Simulation summary

Pd<sub>5</sub>ZnBi (P4/mmm), substitutional P on the Bi site (P<sub>Bi</sub>), 1 of 4 replaced by hybrid DFT (HSE06) → substitution energy E<sub>sub</sub> -0.29 eV
CsRbS<sub>2</sub> (Imm2), neutral Cs vacancy (V<sub>Cs</sub>), 32-site supercell, all Δμ = 0 relative to the elemental phases by DFT (r2SCAN) → formation energy 3.06 eV
anatase TiO<sub>2</sub>, substitutional Bi on the Ti site (Bi<sub>Ti</sub>), 1 of 10 replaced by optB86b-vdW (remark: doubtful: it includes the strain energy of another functional's geometry) → substitution energy E<sub>sub</sub> 7.70 eV
Ti<sub>6</sub>C<sub>2</sub>O (P4<sub>2</sub>/mnm) by MACE-MPA-0 (machine-learned potential) → elastic tensor component C<sub>44</sub> 109.2 GPa, isotropic Poisson ratio (VRH) 0.287, speed of sound (longitudinal, polycrystalline) 8.539 km/s, speed of sound (shear waves, polycrystal) 4.664 km/s, Debye temperature from elastic wave velocities 662.6 K
WIr, (110) slab, approximately 8 Å thick, with Rh on the outermost Ir sites by DFT (LDA) → work function 4.60 eV
scheelite-type YVO<sub>4</sub>, substitutional Te on the Y site (Te<sub>Y</sub>), 1 of 4 replaced by DFT (PBEsol) (remark: doubtful) → theoretical max. energy gap near E<sub>F</sub> 2.300 eV; vs experimental value: undoped YVO4 (I41/amd): band gap 3.78 eV (optical absorption)
rosiaite-type MnSb<sub>2</sub>O<sub>6</sub>, neutral native Mn interstitial (Mn<sub>i</sub>), 27-site supercell by WC → theoretical max. energy gap near E<sub>F</sub> 0.347 eV, theoretical energy gap between occupied and unoccupied states 0.347 eV; vs experimental value: MnSb2O6 (P321): band gap 1.78 eV (nanostructure, photoacoustic spectroscopy)
Zr<sub>2</sub>GaC MAX phase by DFT (PBEsol) (remark: without LO-TO splitting) → top zone-centre optical mode 584 cm⁻¹
Na<sub>3</sub>LaCl<sub>6</sub> (R-3) by hybrid DFT (HSE06) → formation energy -2.19 eV per atom
TiIr2In (P4/mmm), (110) surface, 10.5 Å film by mBEEF → work function 4.70 eV
Ir3Pt (I4/mmm), (100) surface, 5.8 Å film by hybrid DFT (HSE06) → work function 5.63 eV
orthorhombic InS (Pnnm) by hybrid DFT (HSE06) (remark: doubtful: it relaxed to a cell whose proportions differ from the given one's by over 8%) → theoretical max. energy gap near E<sub>F</sub> 2.542 eV, theoretical energy gap between occupied and unoccupied states 2.542 eV; vs experimental value: band gap 2.11 eV (orthorhombic, single crystal, 10 K, optical absorption)
MnNi6Ga (P-6m2) by DFT (PBEsol) → speed of sound (longitudinal, polycrystalline) 5.848 km/s, speed of sound (shear waves, polycrystal) 2.999 km/s, Debye temperature from elastic wave velocities 451.2 K
Bi3Te2Se (P-3m1), neutral Te vacancy (site 2 of 2), 36-atom cell, from the pure elements by optB88-vdW (remark: doubtful: it includes the strain energy of another functional's geometry) → formation energy 1.59 eV
Ca2PtAu (Amm2), (010) surface, 5.8 Å film by DFT (r2SCAN) → surface energy 0.99 J/m2
Ca<sub>4</sub>Cu (P-42<sub>1</sub>c) by DFT (r2SCAN) → density of states within about 0.4 eV of the Fermi energy 0.897 states/eV per atom, elastic tensor component C<sub>11</sub> 48.00 GPa, elastic tensor component C<sub>12</sub> 13.19 GPa, elastic tensor component C<sub>13</sub> 10.64 GPa, elastic tensor component C<sub>33</sub> 37.04 GPa, elastic tensor component C<sub>44</sub> 0.05 GPa
AuSn<sub>2</sub>Bi (R3m), (11-20) face, d<sub>slab</sub> = 4.3 Å by DFT (r2SCAN) → surface energy 0.39 J/m2
LaAuCu<sub>2</sub>, (11-20) slab, ≈9-Å-thick layer with the outermost Au substituted by Ag, indices in the ordered crystal's lattice basis by DFT (PBEsol) → density of states within about 0.2 eV of the Fermi energy 0.617 states/eV per atom
HfMoN (P3m1), substitutional P on the N site (P<sub>N</sub>), 1 of 9 replaced by DFT (PBEsol) → density of states within about 0.4 eV of the Fermi energy 0.436 states/eV per atom
L10 TiAl, substitutional Ge on the Al site (Ge<sub>Al</sub>), 1 of 16 replaced by DFT (PBEsol) → density of states within about 0.4 eV of the Fermi energy 0.860 states/eV per atom
B19 MoRh, (100) face, d<sub>slab</sub> = 11.0 Å by hybrid DFT (HSE06) → work function 4.59 eV
Cd<sub>3</sub>ZnS<sub>4</sub> (R3m), (11-20) face, d<sub>slab</sub> = 4.0 Å by BEEF-vdW → ionization potential (IP) 6.30 eV
Pb<sub>3</sub>SnS<sub>3</sub>Se (R3m), neutral antisite Pb on the Se sublattice (Pb<sub>Se</sub>), 32-site supercell, all Δμ = 0 relative to the elemental phases by DFT (r2SCAN) → formation energy 3.22 eV
MgSc<sub>3</sub>In<sub>2</sub> (P4/mmm), (110) face, d<sub>slab</sub> = 5.0 Å by DFT (LDA) (remark: doubtful: it includes the strain energy of another functional's geometry) → surface energy 1.22 J/m2